Simulation summary

ordered In0.25Ga0.75As [No. 25] (biaxial ε∥ = +1%, (010) plane) was studied in r2SCAN+D4, where its volume equals 24.2 Å³ per atom. ordered Cd0.75Zn0.25Se [No. 160] (at 1 GPa) was studied in PET-OMat-S+D3(BJ) (machine-learned potential), where its volume equals 26.6 Å³ per atom. In4AlPAs4 [No. 44] (+2% uniaxial deformation along [100]) was studied in PET-OMAD-S (machine-learned potential), where its volume equals 26.7 Å³ per atom. Within r²SCAN, Ba3In2O6 [I4/mmm] (+2% biaxial strain in the (110) plane) is found to have a volume of 17.9 Å³ per atom. Experimentally, unstrained Ba3In2O6 (I4/mmm) has a volume of 17.29 Å³/atom (diffraction). Within PET-MAD-S 1.6 (machine-learned potential), AgCuIn [No. 107] is found to have a volume of 16.8 Å³ per atom. Within PET-MAD-S 1.6+D3(BJ) (machine-learned potential), InGeO3 [No. 162] is found to have a volume of 14.5 Å³ per atom. Ga3BAs2Sb2 [No. 25] was studied in r²SCAN, where its volume equals 23.1 Å³ per atom. Within LDA, Zr2CuAs4 [No. 115] is found to have a volume of 17.6 Å³ per atom. CeSnO4 [P4/mmm] (1 + 1 superlattice) was studied in LAK, where its volume equals 12.5 Å³ per atom. In2AlN3 [No. 156] (-1.5% uniaxial deformation along [0001]) was studied in N12, where its volume equals 13.5 Å³ per atom. KAuS [Pnma] was studied in HSE, where its volume equals 32.6 Å³ per atom. Experiment gives KAuS (Cmcm) a volume of 26.89 Å³/atom (diffraction). Within r²SCAN, CdMg3O4 [P-4m2] is found to have a volume of 12.9 Å³ per atom. Within SevenNet-l3i5 (machine-learned potential), Nb6C2ON3 [No. 8] (biaxial ε∥ = +2.4%, (001) plane) is found to have a volume of 12.1 Å³ per atom. Within SevenNet-0+D3(BJ) (machine-learned potential), PbCd3Se2S2 [No. 5] is found to have a volume of 29.0 Å³ per atom. Within GGA-PBEsol, NbVFe [No. 74] is found to have a volume of 13.5 Å³ per atom. Within HSE, gupeiite (triiron silicide) (-2.4% uniaxial deformation along [110]) is found to have a volume of 12.1 Å³ per atom. In the lab, unstrained Fe3Si (Fm-3m) shows a volume of 11.34 Å³/atom (diffraction). Within PET-OMat-S (machine-learned potential), ScPt6Cu [No. 123] is found to have a volume of 15.4 Å³ per atom. Sc3S2 [No. 166] (+2.4% uniaxial deformation along [0001]) was studied in r²SCAN, where its volume equals 19.8 Å³ per atom. NaLiMgCl4 [No. 10] was studied in SevenNet-l3i5 (machine-learned potential), where its volume equals 22.5 Å³ per atom. Within r²SCAN, ordered Hf0.5Ti0.5O2 [No. 31] is found to have a volume of 12.8 Å³ per atom. Cd3Zn3S2Te4 [P3m1] was studied in HSE, where its volume equals 28.9 Å³ per atom. Within HSE, Ag2Au4In [No. 8] is found to have a volume of 18.1 Å³ per atom. TiVGe2Si2 [No. 5] was studied in HSE, where its volume equals 14.0 Å³ per atom. BaSrAgBi [No. 216] (biaxial ε∥ = +1.5%, (111) plane) was studied in HISS, where its volume equals 36.0 Å³ per atom.